DFT results

Q: What does r2SCAN+D4 give for zinc blende aluminium antimonide?
A: The elastic stiffness constant C33 is 87.5 GPa, the elastic stiffness constant C44 is 41.7 GPa and the elastic stiffness constant C66 is 41.7 GPa.
In experiments on it, the C44 is 40.76 GPa (single crystal, 298 K).

Task: estimate the GGA-PBEsol result for L21 Fe2MnSi (remark: in its own antiferromagnetic order).
Answer: net spin moment 0.00 μB per atom
Experimentally, Fe2MnSi (Fm-3m) has a saturation moment per atom of 0.4625 μB (2 K, spontaneous magnetization).